Simulation summary

TiSHCl [No. 160], -0.8% equibiaxial strain in (0001) by CHGNet 0.3.0+D3(BJ) (machine-learned potential) → volume 14.5 Å³/atom
Sr2Sn3O8 [No. 12] by r²SCAN → formation energy -2.35 eV/atom
C2As2F12N2Te4 [No. 14], at a pressure of 0.5 GPa by HSE06+D3 (remark: doubtful) → electron effective mass 2.89 m_e
C4H5BrClN3 [P-1], at 1.5 GPa by r2SCAN+rVV10 → volume 10.7 Å³/atom [measured: C4H5BrClN3 (P-1) at ambient pressure: volume = 11.97 Å³/atom (158 K, diffraction)]
ZnSe [No. 217] by PBEsol → median energy of the optical transitions 5.095 eV
Pt5CuP [No. 123], +1.5% (001) biaxial strain, out-of-plane dimension fixed by PET-MAD-S 1.6 (machine-learned potential) → energy relative to the unstrained cell 9.426 meV/atom, mean in-plane stress, positive in tension 6.551 GPa
GaSbSe [No. 8] by TM → hole mass (harmonic mean over directions) 0.726 m_e
Ti2W5 [C2/m] by PET-OMat-S (machine-learned potential) → bulk modulus 222 GPa
G-phase MnAl12, at a pressure of 20 GPa by PBEsol → density of states within about 0.4 eV of the Fermi level 0.238 states/eV per atom
Li2Lu2Pd2SiGe [No. 160] by r²SCAN → formation energy -0.75 eV/atom
HfTi3S8 [No. 166] by HSE06+D3(BJ) → computed smallest direct gap 0.775 eV
LiCa2AgCl6 [R3], +2% biaxial strain in the (0001) plane by r2SCANh → computed band gap 5.05 eV